DFT results

C16H11BrO in P21/c, at 2 GPa / rVV10 (remark: doubtful: the cell isn't fully relaxed) / V/N 9.2 A^3/atom; vs measured: C16H11BrO (P21/c) at ambient pressure: volume 10.64 Å³/atom (153 K, diffraction)
triclinic ordered In0.2Al0.8As0.2P0.2Sb0.6 in P1, triclinic / HSE06 / lattice parameter along the a axis 4.239 Å / b 7.308 Å / unit-cell parameter c 9.499 Å / crystal density 4.288 g/cc / average nearest-neighbor distance ⟨d_NN⟩ 2.535 Å
LiIn2Te3I in Cm / HSE06 / formation energy per atom -0.69 eV/atom
monoclinic Mg2ZnSnO4 in C2/m, monoclinic / PBEsol (remark: doubtful: it relaxed to a cell whose proportions differ from the given one's by over 8%; without LO-TO splitting) / highest Γ-point phonon frequency 520 1/cm
orthorhombic Y2Pt3Pd3 in Pmmm, orthorhombic, under biaxial strain of +3% in the (001) plane / TPSS / computed VBM–CBM gap 0.00 eV
hexagonal LuIn3C3 in P6_3/mmc, hexagonal / PET-OMat-S (machine-learned potential) / lowest q = 0 optical phonon frequency ν_opt (minus sign if imaginary) 36.96 1/cm
monoclinic ScAsS2 in C2/c, monoclinic / PET-OMAD-S (machine-learned potential) / V/N 21.1 A^3/atom
defect pyrochlore PbSnO3, at 6 GPa / OFR2 / density of states N(E) averaged over approximately E_F ± 0.4 eV 0.606 states/eV per atom